DFT results

We ran DFT (PBEsol) on orthorhombic TiPdSi₂ (space group Pmn2₁, orthorhombic) and found that its lattice parameter a is 3.910 angstrom, its lattice parameter b is 5.725 angstrom, its lattice parameter c is 5.042 angstrom, its crystallographic density Dx is 6.194 g/cm^3, its average nearest-neighbour interatomic distance is 2.529 angstrom and its shortest interatomic distance is 2.508 angstrom. When an ultrathin sheet of indium monoselenide is calculated with DFT (PBE), the lattice parameter a is 4.071 angstrom and the thickness excluding van der Waals radii is 5.373 angstrom. We ran DFT (PBEsol) on chalcopyrite Ga₀.₅Al₀.₅P and found that its lattice parameter a is 5.455 angstrom and its lattice parameter c is 10.91 angstrom. When tetragonal CoNiSi₄ (space group P4/mmm, tetragonal) (under -1% of biaxial strain in the (001) plane) is calculated with DFT (PBEsol), the lattice parameter a is 3.733 angstrom and the lattice parameter c is 5.412 angstrom. When O on the N site (site 1 of 6) in trigonal Ga₂AlN₃ (space group P3m1, trigonal) (1 in 24) is calculated with DFT (PBEsol), the lattice parameter a is 3.165 angstrom, the lattice parameter c is 15.43 angstrom, the average of the 4 shortest interatomic distances from the doping site is 1.990 angstrom and the relative change in mean atomic volume is 0.818 %. When La substituting for Gd in hexagonal Gd2O3 (space group P-3m1) (1 in 12) is calculated with DFT (PBEsol), the lattice parameter a is 3.720 angstrom, the lattice parameter c is 5.852 angstrom, the average of the 7 shortest interatomic distances from the doping site is 2.467 angstrom and the relative change in mean atomic volume is 1.252 %. In the lab, Pd8In2Se (P4/mmm) shows a = 4.005, c = 10.952 Å (powder diffraction). We ran DFT (LDA) on tetragonal Pd₈In₂Se (space group P4/mmm, tetragonal) and found that its lattice parameter a is 3.963 angstrom and its lattice parameter c is 10.88 angstrom. When Au substituting for Co in CoNi3Al4 (space group P4/mmm) (1 in 4) is calculated with DFT (PBEsol), the lattice parameter a is 2.874 angstrom, the lattice parameter c is 11.54 angstrom, the average of the 8 shortest interatomic distances from the doping site is 2.587 angstrom and the relative change in mean atomic volume is 2.604 %. When trigonal ordered ZnSe₀.₅Te₀.₅ (space group P3m1, trigonal) is calculated with DFT (PBEsol), the lattice parameter a is 4.135 angstrom and the lattice parameter c is 6.796 angstrom. We ran DFT (PBEsol) on rhombohedral InGaO₃ (space group R-3, rhombohedral) and found that its lattice parameter a is 5.242 angstrom and its lattice parameter c is 14.12 angstrom. We ran PBE+D3(BJ) on As substituting for S in HfSnSSe3 (space group P3m1) (1 in 4) and found that its lattice parameter a is 3.742 angstrom, its lattice parameter c is 11.94 angstrom, its average of the 3 shortest interatomic distances from the doping site is 2.697 angstrom and its relative change in mean atomic volume is -0.029 %. We ran DFT (PBE) on Se substituting for P (site 4 of 4) in Al3P2As (space group P3m1) (1 in 16) and found that its lattice parameter a is 3.955 angstrom, its lattice parameter c is 19.35 angstrom, its average of the 4 shortest interatomic distances from the doping site is 2.552 angstrom and its relative change in mean atomic volume is 0.588 %. When Br on the S site in tetragonal Li₂Mg₃As₂S (space group P4/mmm, tetragonal) (1 in 4) is calculated with DFT (PBE), the lattice parameter a is 3.917 angstrom, the lattice parameter c is 9.603 angstrom, the average of the 6 shortest interatomic distances from the doping site is 2.833 angstrom and the relative change in mean atomic volume is 1.600 %. When Ga on the Sn site in inverse spinel magnesium orthostannate (space group Imma, orthorhombic) (1 in 4) is calculated with DFT (PBE), the lattice parameter a is 6.033 angstrom, the lattice parameter b is 6.247 angstrom, the lattice parameter c is 8.711 angstrom, the average of the 6 shortest interatomic distances from the doping site is 2.046 angstrom and the relative change in mean atomic volume is -1.904 %. We ran DFT (PBE) on Sb on the Sn site (next to 4 Ge) in trigonal Sn₂SiGe₃ (space group P3m1, trigonal) (1 in 8) and found that its lattice parameter a is 4.260 angstrom, its lattice parameter c is 10.49 angstrom, its average of the 4 shortest interatomic distances from the doping site is 2.699 angstrom and its relative change in mean atomic volume is 1.035 %. When Ba on the Cs site (15-fold site) in trigonal Cs₄PdPtC₄ (space group P-3m1, trigonal) (8.33% Ba) is calculated with DFT (PBE), the lattice parameter a is 5.696 angstrom, the lattice parameter c is 10.54 angstrom, the average of the 15 shortest interatomic distances from the doping site is 3.737 angstrom and the relative change in mean atomic volume is -2.091 %.